DFT results

| Crystal | Space group | Case | Method | Remark | Result | observed |
|---|---|---|---|---|---|---|
| tetragonal C2HgN2 | I-42d | at 1.5 GPa | r2SCAN+rVV10 | - | mean atomic volume 17.9 Å^3/atom | C2HgN2 (I-42d) at ambient pressure: volume = 20.90 Å³/atom (diffraction) |
| tetragonal VPdNi2Ge2 | P4mm | at 15 GPa | LDA | - | calculated electronic band gap 0.00 eV | - |
| monoclinic Sc6Se3Te2O | C2/m | - | r²SCAN | - | ρ 5.199 g/cm³; average nearest-neighbor distance ⟨d_NN⟩ 2.548 Å; unit cell dimension a 6.776 Å; b-axis lattice constant 11.84 Å; unit-cell parameter c 6.592 Å; β (conventional cell) 110.0 degrees | - |
| tetragonal PdAg3 | I4/mmm | - | r²SCAN | - | ρλ along the c-axis 9.797 10⁻¹⁶ Ω m²; energy relative to the Pm-3m phase 1.66 meV per atom | - |
| monoclinic MgPbSn2Te4 | P2/m | - | PBEsol | without LO-TO splitting | maximum zone-center phonon frequency (no LO-TO splitting) 166 1/cm | - |
| monoclinic KNaAl2Po3Te | C2 | - | HSE06 | - | calculated electronic band gap 1.83 eV | - |
| Pb2MgSnTe4 | R3m | +2% biaxial strain in the (11-20) plane | PBEsol | - | strain energy per atom 5.990 meV per atom; average in-plane stress (tensile positive) 1.485 GPa | - |
| ScIn2AlN4 | Amm2 | - | HSE06 | - | calculated minimum vertical band gap 2.352 eV | - |
| CsRbMg2Sb2 | P4mm | - | PET-OMAD-S (machine-learned potential) | - | heat of formation -0.60 eV per atom | - |
| ScInS2 | P63/mmc | - | MACE-MPA-0 (machine-learned potential) | - | mean atomic volume 22.9 Å^3/atom | - |
| orthorhombic Mg4ZnS2Se3 | Imm2 | +1.5% biaxial strain in the (001) plane | r²SCAN | without LO-TO splitting | maximum zone-center phonon frequency (no LO-TO splitting) 365 1/cm | - |
| trigonal Ti3S2Se4 | P3m1 | +1% biaxial strain in the (0001) plane, other dimensions held | rVV10 | - | DOS within ~0.2 eV of E_F 0.285 states/eV per atom; strain energy per atom 1.807 meV per atom; average in-plane stress (tensile positive) 1.338 GPa | - |
| orthorhombic Sc6Ni2PdZn3 | Cmmm | - | r²SCAN | - | speed of sound (longitudinal, polycrystalline) 5.418 km/s; v_t (polycrystal) 2.962 km/s; Debye temperature (elastic) 379.3 K | - |
| hexagonal LuCuGa | P6_3/mmc | - | r²SCAN | - | softest optical mode frequency at q = 0 (negative if unstable) 62.03 1/cm | - |
| cubic hydrogen (H) | Pa-3 | at 4 GPa | PBEsol+D3 | - | softest optical mode frequency at q = 0 (negative if unstable) 118.0 1/cm | - |
| Zn4SeS2Te | I-4 | - | PBEsol | - | speed of sound (longitudinal, polycrystalline) 4.601 km/s; v_t (polycrystal) 2.442 km/s; Debye temperature (elastic) 290.2 K | - |
| orthorhombic Na2GeBrCl3 | Amm2 | - | HSE06 | - | ρ 2.701 g/cm³; average nearest-neighbor distance ⟨d_NN⟩ 2.744 Å; unit cell dimension a 3.988 Å; b-axis lattice constant 11.74 Å; unit-cell parameter c 8.003 Å; average distance between Br and its 4 nearest neighbours 2.929 Å | - |
| monoclinic aluminium selenide (Al2Se3) | Cc | +2% biaxial strain in the (001) plane | r²SCAN | - | softest optical mode frequency at q = 0 (negative if unstable) 55.23 1/cm; ⟨ε_∞⟩ 5.216; polarization-averaged long-wavelength refractive index 2.284 | - |
| trigonal HgGaSTe | P-3m1 | - | rVV10 | - | heat of formation -0.28 eV per atom | - |
| tetragonal Rb2Cd2F4BrCl | I4mm | - | r2SCAN+D4 | - | mean atomic volume 23.4 Å^3/atom | - |
| tetragonal K2SrSnTe4 | I-42m | - | HSE12s | - | mean atomic volume 37.4 Å^3/atom | - |
| In2GaPAs2 | Cm | - | r²SCAN | - | maximum phonon frequency at Γ (simulation cell) 326.1 1/cm | - |
| rhombohedral Mo2AuC | R3m | - | rev-vdW-DF2 | - | DOS within ~0.2 eV of E_F 0.787 states/eV per atom; mean Fermi speed 3.185 10⁵ m/s | - |
| orthorhombic ordered In0.25Al0.75P | Amm2 | at 1.5 GPa | r²SCAN | - | maximum distance from In to its first-shell neighbors 2.504 Å; relative volume change -1.693 % | - |